Computed values

[PBEsol] NpOSe (P4/nmm), (100) surface, 5.7 Å film (remark: doubtful: the result may have an error that comes from the set-up or the analysis): largest atomic spin magnetic moment = 2.929 μB
[AM05] RbFeMo2O8 (#147) (remark: not the ground state): largest atomic spin magnetic moment = 3.972 μB [observed: ordered moment 3.9 μB (for Fe)]
[r2SCAN+rVV10] Ba3CaFe2O9 (#164): largest atomic spin magnetic moment = 2.380 μB
[r2SCAN+rVV10] Li2BaMnV2O8 (#147): largest atomic spin magnetic moment = 4.361 μB
[PBE0] Sr2YTaO6 (#14), Ru-for-Ta substitution (Ru_Ta), 1 out of 4 (remark: doubtful: differences from other cells or methods may come from unequal k-meshes, smearings or other settings): largest atomic spin magnetic moment = 1.885 μB
[r2SCAN+rVV10] Sr2MnO3Cl (#129), (100) slab, 7.7-Å-thick slab: largest atomic spin magnetic moment = 3.416 μB
[AM05] Cs2NaMnH6 (#164): largest atomic spin magnetic moment = 1.983 μB
[WC] Ba3MnSn2O9 (#164): largest atomic spin magnetic moment = 2.595 μB
[HSE06] CuMnBiSe3 (#11), (010) slab, 3.9-Å-thick slab (remark: not the ground state): largest atomic spin magnetic moment = 4.516 μB
[r2SCAN+D3(BJ)] TiVCl6 (C2/m): largest atomic spin magnetic moment = 2.240 μB
[r2SCAN+rVV10] SrAgCrTe3 (P21/m): largest atomic spin magnetic moment = 3.387 μB
[PBEsol] cotunnite-type MnF2 (#62), (001) slab, 13.7-Å-thick slab (remark: not the ground state): largest atomic spin magnetic moment = 4.312 μB
[HISS] A-type Y2O3, N-for-O substitution (N_O) (6-fold site), 1 out of 18 (remark: doubtful: differences from other cells or methods may come from unequal k-meshes, smearings or other settings): largest atomic spin magnetic moment = 0.844 μB
[PBEsol] Ag2Cu2TeO6, (010) surface slab, ca. 9 Å thick, in the ordered crystal's own setting (remark: not the ground state): largest atomic spin magnetic moment = 0.588 μB
[HSE06] Gd2SCl4 (#15), (001) slab, 10.3-Å-thick slab: largest atomic spin magnetic moment = 7.006 μB
[r2SCAN-L] TaPO5 (P4/nmm), neutral P vacancy, 28-atom cell (remark: doubtful: differences from other cells or methods may come from unequal k-meshes, smearings or other settings): largest atomic spin magnetic moment = 0.934 μB